Simulation summary

When LaCo2P2 (I4/mmm) at ambient pressure is measured, the ordered moment is 0.46 μB (single crystal, for Co, 2 K, spontaneous magnetisation per Co).
Task: estimate the DFT-PBEsol result for ThCr2Si2-type LaCo₂P₂ (4 GPa).
Answer: density of states within about 0.2 eV of the Fermi level 0.748 states/eV per atom, spin polarisation near the Fermi level 38.24 % and largest spin moment on one atom 0.369 μB